Calculated properties

Calculations on B2NP (Pmc2_1, orthorhombic) ((001) plane strained biaxially by +1.2%) with r²SCAN0 yield a calculated smallest direct gap of 2.715 eV.

With r²SCAN-L, we obtain for Ba2CaSb2Sr (P-4m2, tetragonal) (remark: doubtful: the average over energy may be far from the value at the Fermi level itself, and can even change the other way) a density of states within about 0.2 eV of the Fermi level of 1.642 states/eV per atom.

With MACE-MPA-0 (machine-learned potential), we obtain for Mg2PbS4Sn (P2/m, monoclinic) a volume of 22 Å³ per atom.

Calculations on SrHOI (P63mc) (-1% biaxial strain in the (0001) plane) with HSE06 yield a calculated band gap of 4.6 eV.

Calculations on HfTaNb (Imma) (on the lattice of HfTaW) with r2SCAN yield a density of states within about 0.2 eV of the Fermi level of 1.722 states/eV per atom, a Drude plasma energy (mean over directions) of 4.291 eV and a resistivity times mean free path, ρλ (mean over directions) of 7.997 10⁻¹⁶ Ω m².

Calculations on LaCu2AsP (I4mm) with PBEsol (remark: without LO-TO splitting) yield a highest zone-center phonon frequency of 284 cm⁻¹.

With DSH, we obtain for Ba3CaTa2O9 (P-3m1) a calculated band gap of 6.1 eV.

With HSE06, we obtain for GaMgPd2Sr (I-4m2, tetragonal) a density of states within about 0.2 eV of the Fermi level of 0.385 states/eV per atom.

Calculations on CuLa2Pt (Amm2, orthorhombic) (-3.6% (100) biaxial strain, out-of-plane dimension fixed) with r2SCAN (remark: without LO-TO splitting) yield a highest zone-center phonon frequency of 150 cm⁻¹.

Calculations on Zr2PtNiGe2 (P-4m2) (on the lattice of Ti2PtNiGe2) with N12-SX yield a calculated band gap of 0.7 eV.

With r2SCAN, we obtain for CdSTe4Zn4 (I-4, tetragonal) a formation energy of -0.6 eV per atom.

Calculations on CsRbV2N4 (F-43m) (-1% uniaxial strain along [110]) with DD-RSH-CAM yield a calculated band gap of 1.4 eV.

With r2SCAN, we obtain for Ba2SrCa3Mg6 (C2/m) a bulk modulus of 20 GPa.

With PBEsol, we obtain for ordered Mg0.4Cd0.6S (Cm, monoclinic) a mean distance from S to its 4 nearest neighbours of 2.492 Å.

With LDA, we obtain for GaScSiZn (Pmmm, orthorhombic) a density of states within about 0.2 eV of the Fermi level of 0.377 states/eV per atom and a mean Fermi velocity of 6.790 10⁵ m/s.

Calculations on C6N6Na2OsZn (Fm-3m, cubic) with LDA yield a mean electron effective mass of 0.71 electron masses.

With PET-MAD-S 1.6 (machine-learned potential), we obtain for Ge2Si3 (R3m) a volume of 21 Å³ per atom.

In experiments on unstrained F2Hg (Fm-3m), the volume is 14.17 Å³/atom (diffraction). Calculations on F2Hg (Pnma, orthorhombic) (+1% strain applied along the [100] axis) with HSE06 yield a volume of 14 Å³ per atom.

With PBEsol+D3(BJ), we obtain for ordered MgAs0.5P3.5 (P1, triclinic) a calculated band gap of 0.3 eV.

Calculations on LaAu2ZnSn (F222) with HSE06 yield a volume of 23 Å³ per atom.

With r2SCAN, we obtain for Ag3Cl6Sc (R-3, rhombohedral) (remark: doubtful) a hole mass (harmonic mean over directions) of 1.159 m_e.

Calculations on orthorhombic Br3CsPb (+1.2% strain applied along the [100] axis) with HSE06 yield a calculated band gap of 3.7 eV.

With r2SCAN, we obtain for CdInPdRu (F-43m, cubic) (with the lattice vectors of MgRuPdIn) a mean distance to the nearest neighbour of 2.748 Å and a mean distance from the Cd site to its 8 nearest neighbours of 2.748 Å.

Calculations on AlBN2 (R3m, rhombohedral) (-1.5% strain applied along the [0001] axis) with PET-OMat-S (machine-learned potential) yield an energy relative to the unstrained cell of 3.967 meV/atom and a uniaxial stress, positive in tension of -10.10 GPa.